Simulation summary

With GGA-PBE, we obtain for the (100) HfZrCu surface (I4mm) (film 9.5 angstroms in thickness) a density of states within about 0.2 eV of the Fermi level of 0.974 states/eV per atom. With DFT-LDA, we obtain for MgCdZn2Se3S (Cm) an electron effective mass of 0.11 m_e. Calculations on a neutral Al vacancy in AlBP2 (R3m) (28-atom cell) with GGA-PBEsol yield a mean outward shift of the defect site's first shell of neighbours of -0.324 Å and a largest shift of a host atom of 0.453 Å. Calculations on the (11-20) NiAl7 surface (P-6m2) (film 4.2 angstroms in thickness) with GGA-PBEsol yield a work function of 4.2 eV. With r²SCAN, we obtain for a neutral missing In atom (site 1 of 3) in InGaAs2 (P3m1) (supercell size: 48 atoms) a mean outward shift of the defect site's first shell of neighbours of -0.254 Å and a largest shift of a host atom of 0.352 Å. With B3LYP, we obtain for neutral antisite As on the P sublattice in Al4PAs2Sb (P-42m) (supercell size: 64 atoms) a computed widest gap near the Fermi level of 1.965 eV and a computed gap between filled and empty levels of 1.965 eV. Calculations on a neutral O vacancy in HfZrO4 (I41/a) (24-atom cell) with GGA-PBE yield a computed widest gap near the Fermi level of 2.473 eV and a computed gap between filled and empty levels of 1.032 eV. With SevenNet-0 (machine-learned potential), we obtain for a neutral missing Zn atom in ilmenite-type zinc metatitanate (R-3) (40 atoms per supercell, pure elements as reference) a formation energy of 4.6 eV. With GGA-PBE, we obtain for SrCa4La3 (Im-3m) a volume of 40 Å³/atom. Calculations on YNi2Pt3 (Cmmm) with DFT-LDA yield a magnetic moment of 0.0 μB/atom. Calculations on zinc-blende cadmium selenide with GGA-PBE yield a volume of 30 Å³/atom. Experimentally, CdSe (P63mc) has a volume of 28.05 Å³/atom (diffraction). Calculations on PtPdNi2Ge4 (Pm) with DFT-LDA yield a density of states within about 0.4 eV of the Fermi level of 0.302 states/eV per atom. With DFT-LDA, we obtain for VTaC2 (P-6) a computed band gap of 0.0 eV. Calculations on the (100) KMgBi surface (P4/nmm) (film 4.9 angstroms in thickness) with BLYP yield an ionization potential of 2.4 eV. Calculations on the (001) surface of NbW2 (I4/mmm) (9.7 Å film) with GGA-PBE yield a work function of 4.1 eV. Calculations on the (11-20) surface of Cd2ZnSeTe2 (P3m1) (4.4 Å film) with HSE06@PBE yield an electron affinity of 3.2 eV. With GGA-PBEsol, we obtain for Mg3Si2GeN6 (P31m) (remark: doubtful) a static dielectric constant of 10. With rVV10, we obtain for the (110) HfZrN2 surface (P4/mmm) (film 4.5 angstroms in thickness) (remark: doubtful: it includes the strain energy of another functional's geometry) a surface energy of 1.6 J/m2. With MACE-MPA-0 (machine-learned potential), we obtain for SrSn2Pb (P4/mmm) a formation energy of -0.4 eV/atom. With PBE+D4, we obtain for a (010) slab of BaS2 (barium disulfide) (C2/c) (film 7.2 angstroms in thickness) an electron affinity of 2.4 eV. Calculations on PtCu2 (P21/m) with GGA-PBEsol yield a density of states within about 0.2 eV of the Fermi level of 0.455 states/eV per atom. With r²SCAN, we obtain for the (11-20) surface of PbSnSSe (R3m) (4.3 Å film) an ionization potential of 4.9 eV. Calculations on a neutral missing Ge atom (site 3 of 4) in Ge7Si3 (Cm) (germanium-rich, 30 atoms/cell) with LAK (remark: doubtful: it includes the strain energy of another functional's geometry) yield a formation energy of 3.4 eV. With DFT-LDA, we obtain for a sheet of SnBiSbTe4 (R3m) (2 layers) a computed smallest direct gap of 0.405 eV.